Volume, by material and method

### β-Ga
| source | value | notes |
|---|---|---|
| r²SCAN | 18.14 Å³/atom | calculated |
| GGA-PBE | 19.18 Å³/atom | calculated |
| GGA-PBEsol | 18.18 Å³/atom | calculated |
| experiment | 18.54 Å³/atom | 248 K, diffraction |

### K3Bi2(AsO4)3 (C2/c)
| source | value | notes |
|---|---|---|
| r²SCAN | 15.43 Å³/atom | calculated |
| experiment | 15.38 Å³/atom | 293 K, diffraction |

### CsCO2N5 (C2/c)
| source | value | notes |
|---|---|---|
| r²SCAN | 15.73 Å³/atom | calculated |
| experiment | 15.26 Å³/atom | 100 K, diffraction |

### CdMoTeO6 (P-421m)
| source | value | notes |
|---|---|---|
| PBE0 | 14.48 Å³/atom | calculated |
| GGA-PBE | 15.03 Å³/atom | calculated |
| GGA-PBEsol | 13.86 Å³/atom | calculated |
| experiment | 14.07 Å³/atom | 293 K, diffraction |
| experiment | 14.05 Å³/atom | diffraction |

### C19H20INO3 (P1)
| source | value | notes |
|---|---|---|
| r2SCAN+rVV10 | 9.72 Å³/atom | calculated |
| experiment | 10.02 Å³/atom | 100 K, diffraction |

### C9H10Br3NO (P-1)
| source | value | notes |
|---|---|---|
| r2SCAN+rVV10 | 10.81 Å³/atom | calculated |
| experiment | 11.17 Å³/atom | 150 K, diffraction |

### Gd3AuO6 (P-1)
| source | value | notes |
|---|---|---|
| r²SCAN | 14.1 Å³/atom | calculated |
| GGA-PBE | 14.42 Å³/atom | calculated |
| experiment | 14.15 Å³/atom | diffraction |

### C6H12PN3 (R3m)
| source | value | notes |
|---|---|---|
| r²SCAN | 8.55 Å³/atom | calculated |
| r2SCAN+rVV10 | 7.88 Å³/atom | calculated |
| experiment | 8.50 Å³/atom | diffraction |
| experiment | 8.23 Å³/atom | 100 K, diffraction |

### K2Pb3(CO3)3F2 (P63/mmc)
| source | value | notes |
|---|---|---|
| PBE+D3(BJ) | 15.03 Å³/atom | calculated |
| MACE-MPA-0+D3(BJ) (machine-learned potential) | 15.4 Å³/atom | calculated |
| r2SCAN+rVV10 | 14.57 Å³/atom | calculated |
| experiment | 14.87 Å³/atom | 293 K, diffraction |

### C6H20Cl2N2O10 (C2/c)
| source | value | notes |
|---|---|---|
| rVV10 | 8.425 Å³/atom | calculated |
| PET-OMat-S+D3(BJ) (machine-learned potential) | 8.531 Å³/atom | calculated |
| experiment | 8.63 Å³/atom | 150 K, diffraction |

### NiH2P2O6·6H2O (P21/c)
| source | value | notes |
|---|---|---|
| r2SCAN+U+rVV10 | 8.68 Å³/atom | calculated |
| experiment | 9.17 Å³/atom | 223 K, diffraction |

### Ba7Ir6O19 (C2/m)
| source | value | notes |
|---|---|---|
| r²SCAN | 14.51 Å³/atom | calculated |
| experiment | 14.58 Å³/atom | diffraction |

### NaAu(SO4)2 (P21/c)
| source | value | notes |
|---|---|---|
| r²SCAN | 13.69 Å³/atom | calculated |
| experiment | 13.67 Å³/atom | diffraction |

### Na2Cd3Si3O10 (C2/c)
| source | value | notes |
|---|---|---|
| r²SCAN | 12.85 Å³/atom | calculated |
| experiment | 12.68 Å³/atom | diffraction |

### TlIn3S5 (C2/m)
| source | value | notes |
|---|---|---|
| HSE06 | 24.54 Å³/atom | calculated |
| GGA-PBE | 25.21 Å³/atom | calculated |
| r²SCAN | 24.32 Å³/atom | calculated |
| experiment | 23.56 Å³/atom | diffraction |

### AgGa (Pm-3m)
| source | value | notes |
|---|---|---|
| r2SCAN+D3(BJ) | 16.9 Å³/atom | calculated |
| LDA | 16.21 Å³/atom | calculated |
| PET-OMAD-S (machine-learned potential) | 16.82 Å³/atom | calculated |
| experiment | 15.94 Å³/atom | diffraction |